Simulation summary

At the r2SCAN+D3(BJ) level, ε-GaTe (P-6m2) shows an average volume per atom of 30 A^3/atom. As measured, GaTe (C2/m) has a volume of 29.94 Å³/atom (diffraction).
At the r²SCAN level, Ba2YScSe5 (Cmc21) shows an enthalpy of formation of -2.2 eV per atom.